r²SCAN+rVV10 predicts that LaNiZn (101̄0) (No. 189) (slab thickness = 18.5 Å) (remark: doubtful: it includes the strain energy of another functional's geometry) has a surface energy of 1.41 J m-2.
PBE gives AuCuSn2 (P-3m1) a cell parameter a of 4.303 Å, a cell parameter along the c axis of 5.347 Å, a density of 9.643 g/cm³, an average nearest-neighbour interatomic distance of 2.720 Å and a minimum atomic pair distance r_min of 2.673 Å. When AuCuSn2 (P-3m1) is measured, a = 4.26, c = 5.269 Å (single crystal, X-ray diffraction).
r2SCAN gives As incorporated on the S sublattice (AsS) in a sheet of Cu₂WS₄ (12.5% As doping) an out-of-plane distance between the outermost atoms of 2.657 Å, a mean distance between the dopant and its 3 nearest neighbours of 2.395 Å and a relative change in area per atom of 0.736 %.
PBEsol predicts that Mg₂CdZnTeSO₂ (No. 6) has a VRH shear modulus G of 11.61 GPa, an E_VRH of 31.79 GPa, a highest zone-center phonon frequency of the computed cell of 597.5 1/cm, a ν_VRH of 0.370, a longitudinal wave velocity of the polycrystalline aggregate of 3.461 km/s and a vt (polycrystal) of 1.574 km/s.
PBE predicts that a neutral As vacancy (site 2 of 3) in Al3PAs2 (C222) (24-atom cell) has an average outward breathing displacement of the defect's nearest neighbours of -0.224 Å and a maximum host-atom displacement Δr_max of 0.331 Å.
PBEsol gives a (100) surface slab of GaAlO₃ (thickness ≈ 12 Å, indices referred to the ordered cell, Sc substituted for the outermost Al) an average nearest-neighbour interatomic distance of 1.855 Å, an out-of-plane distance between the outermost atoms of 10.22 Å and a distance from a substituted site to the nearest host atom in the film of 2.014 Å.
PBE+D3 gives the (11-20) surface of CdInAlO4 (R3m) (5.0 Å film) a theoretical energy gap of 0.99 eV.
revPBE predicts that a neutral Mg vacancy (VMg) in Na₂MgSn (No. 194) ((0001) biaxial strain ε = +1.5%, 32-atom cell, relative to the pure elements) (remark: doubtful: it includes the strain energy of another functional's geometry) has an energy of formation of 0.84 eV.
PBEsol gives the (001) surface of Ag (Fm-3m) (12.2 Å film) an average nearest-neighbour interatomic distance of 2.846 Å, an extent of the slab's atomic coordinates along the surface normal of 10.05 Å and a minimum atomic pair distance r_min of 2.838 Å.
r2SCAN gives MoPtNi (100) (No. 44) (slab thickness = 4.0 Å) (remark: doubtful: it includes the strain energy of another functional's geometry) a surface energy of 2.55 J m-2.
SevenNet-l3i5 (machine-learned potential) gives Ta₃Co₃Ge₂Si (No. 189) a V/N of 14.0 Å^3/atom.
PET-OMat-S (machine-learned potential) gives Pd2Ni3 (C2/m) a bulk elastic modulus of 182 GPa.